Simulation summary

We ran DFT-r2SCAN on a two-dimensional structure of SnHfSe2Te2 (in the HfTiSe2Te2 lattice) and found that its density of states within about 0.2 eV of the Fermi level is 0.159 states/eV per atom.
When cubic V3Si (in the V3Ge lattice) is calculated with DFT-r2SCAN, the calculated band gap is 0.0 eV. Experimentally, unstrained V3Si (Pm-3n) has a band gap of 0 eV (a metal, no gap).
We ran DFT-PBE on monoclinic Pb2STe (No. 12) and found that its mean distance from the Pb site to its 4 nearest neighbours is 3.048 Å.
When Mo3CoBC2 (Cmcm) is calculated with DFT-PBE, the formation energy is 0.0 eV/atom.
We ran PET-OMat-S (machine-learned potential) on cubic AlSrLi3Te4 (No. 215) (+1% equibiaxial strain in (001)) and found that its volume is 32 Å³/atom.
When tetragonal Ti2LaKO6 (No. 123) is calculated with DFT-r2SCAN, the calculated band gap is 2.3 eV.
We ran DFT-PBE on monoclinic InMg2AgSe4 (No. 8) (remark: doubtful: the gap is so narrow that the bands may be inverted) and found that its electron effective mass is 0.09 m_e.
When hexagonal InTe (No. 194) (at p = 2 GPa) is calculated with PET-OMat-S+D3(BJ) (machine-learned potential), the elastic constant C44 is 4.53 GPa.
When orthorhombic FePO4 (No. 63) (-1% equibiaxial strain in (001)) is calculated with DFT-PBE, the volume is 11 Å³/atom. As measured, unstrained FePO4 (P3121) has a volume of 13.66 Å³/atom (293 K, diffraction).
We ran DFT-PBE on monoclinic GaIn3P3Sb (No. 6) (uniaxial strain ∥ [010]: +1%) and found that its calculated band gap is 0.0 eV.
We ran DFT-PBE on trigonal WTaN2 (No. 156) and found that its formation energy is -0.5 eV/atom.
When cassiterite (SnO2) (relaxed from the rutile structure) is calculated with GW (G₀W₀@PBE), the calculated band gap is 1.9 eV. As measured, SnO2 (P42/mnm) has a band gap of 3.7 eV (n-type).
We ran DFT-PBE on orthorhombic ZnCdSSe (No. 25) (+1.6% [001] uniaxial strain, lateral dimensions fixed) and found that its lowest optical phonon at the zone centre (negative if imaginary) is 60.85 cm⁻¹.
When monoclinic SiCl3 (No. 12) (strained +4.5% in shear between [010] and [100]) is calculated with DFT (LDA), the energy relative to the unstrained cell is 1.308 meV/atom and the shear stress is 0.364 GPa.
When monoclinic PtHfS4 (No. 10) is calculated with rev-vdW-DF2, the volume is 20 Å³/atom.
We ran MACE-MPA-0 (machine-learned potential) on rhombohedral Zn3Mg5S8 (No. 160) and found that its formation energy is -1.0 eV/atom.
When KCrF3 (Pm-3m) (at 2 GPa) is calculated with DFT (LDA), the density of states within about 0.2 eV of the Fermi level is 0.179 states/eV per atom, the spin polarisation near the Fermi level is 100 % and the largest spin moment on one atom is 3.716 μB. When KCrF3 (monoclinic perovskite (I112/m), C2/m) at ambient pressure is measured, the ordered moment is 3.34 μB (for Cr, 10 K, neutron powder diffraction).
When cubic W2LiO6 (No. 225) is calculated with DFT-PBEsol, the formation energy is -2.2 eV/atom.
We ran MACE-MPA-0 (machine-learned potential) on Cd2SSe (P-4m2) (-1.5% biaxial strain in the (110) plane) and found that its energy relative to the unstrained cell is 1.429 meV/atom and its mean in-plane stress, positive in tension is -0.552 GPa.
We ran SCAN on fcc Ir and found that its volume is 14 Å³/atom. In the lab, Ir (Fm-3m) shows a volume of 14.15 Å³/atom (diffraction).
We ran DFT-PBEsol on double perovskite TiCa2SiO6 and found that its lattice constant a is 7.405 Å, its density is 4.124 g/cm³ and its mean distance to the nearest neighbour is 1.960 Å. Measurements on TiCa2SiO6 (Fm-3m) find a = 7.41 Å (298 K, synchrotron powder X-ray diffraction).
We ran DFT-PBEsol on BaLaLi10 (Pmmm) and found that its density is 1.839 g/cm³, its mean distance to the nearest neighbour is 2.943 Å, its lattice constant a is 4.907 Å, its lattice constant b is 7.565 Å, its lattice constant c is 8.406 Å and its mean distance from the Li site to its first shell of neighbours is 3.179 Å.
When BaCaTi2O6 (I-42m) (on the lattice of SrCaTi2O6) is calculated with MS2, the calculated smallest direct gap is 2.499 eV.
When rhombohedral NiCoSi4 (No. 166) (uniaxial strain ∥ [0001]: -1.5%) is calculated with DFT-PBEsol, the density of states within about 0.2 eV of the Fermi level is 0.177 states/eV per atom, the energy relative to the unstrained cell is 2.696 meV/atom and the uniaxial stress, positive in tension is -4.414 GPa.